First-principles data

Task: estimate the DFT-PBEsol result for orthorhombic SnGeSeTe (space group Pmc2₁) (remark: doubtful).
Answer: mean electron mass 0.16 m_e

Q: What does MS2 give for a nanosheet of SbGaSe₂Te (two layers, turned 180°, Se over Se) (remark: doubtful)?
A: The work function is 4.27 eV.

Q: What does PBE+D3(BJ) give for a nanosheet of MoSeTe (two layers, turned 180°, Se over Mo)?
A: The binding energy of the two layers is 0.573 J/m².

Task: estimate the DFT (LDA) result for a nanosheet of BiSbSeTe₂ (two layers, parallel, Te over Sb) (remark: doubtful).
Answer: ionization energy 5.25 eV

Task: estimate the DFT (LDA) result for a nanosheet of SnSe₂ (two layers, parallel, Se over Sn).
Answer: binding energy of the two layers 0.161 J/m²

Q: What does PET-OMAD-S (machine-learned potential) give for orthorhombic AgAlSeS (space group I2₁2₁2₁) (1 + 1 superlattice)?
A: The volume is 22.3 Å³/atom.

Task: estimate the RPBE result for a nanosheet of WSeTe (remark: doubtful).
Answer: electron affinity 2.97 eV

Task: estimate the SevenNet-l3i5 (machine-learned potential) result for rhombohedral SrCaScReO₆ (space group R3̄m) (2 + 2 superlattice).
Answer: volume 13.1 Å³/atom

Q: What does PET-OMAD-S (machine-learned potential) give for hexagonal BaLaAl₂Si₂ (space group P6/mmm) (2 + 2 superlattice)?
A: The elastic constant C44 is 33.92 GPa.

Q: What does PBE0@PBE give for a nanosheet of GaTe (two layers, parallel, Te over a hollow) (remark: doubtful)?
A: The ionization energy is 5.43 eV.

Q: What does DFT-PBEsol give for hexagonal Ti₄AlGaC₂ (space group P6̄m2) (1 + 1 superlattice)?
A: The volume is 13.5 Å³/atom.

Task: estimate the DFT (LDA) result for a nanosheet of TiSe₂.
Answer: density of states within about 0.2 eV of the Fermi level 0.312 states/eV per atom

Task: estimate the PET-OMAD-S+D3(BJ) (machine-learned potential) result for HfO2 (space group Pca21).
Answer: volume 10.8 Å³/atom
In the lab, HfO2 (P21/c) shows a volume of 11.53 Å³/atom (diffraction).

Q: What does DFT-PBE give for orthorhombic RuNiSi₂ (space group Pmn2₁)?
A: The density is 6.894 g/cm³, the mean distance to the nearest neighbour is 2.353 Å, the lattice constant a is 3.049 Å, the lattice constant b is 5.463 Å, the lattice constant c is 6.245 Å and the mean distance from Ru to its 10 nearest neighbours is 2.596 Å.

Q: What does DFT-PBEsol give for trigonal Sn₂SiGeC₄ (space group P3m1) (1 + 1 superlattice)?
A: The hole mass (harmonic mean over directions) is 0.391 m_e.

Q: What does vdW-DF give for fcc Ir (space group Fm-3m)?
A: The density of states within about 0.4 eV of the Fermi level is 1.073 states/eV per atom, the Drude plasma energy (mean over directions) is 10.16 eV and the resistivity times mean free path, ρλ (mean over directions) is 3.771 10⁻¹⁶ Ω m².
When Ir (Fm-3m) is measured, the product of resistivity and mean free path is 3.8 10⁻¹⁶ Ω m² (film, 295 K, by Fuchs' model, Fuchs-Sondheimer fit of resistivity against thickness).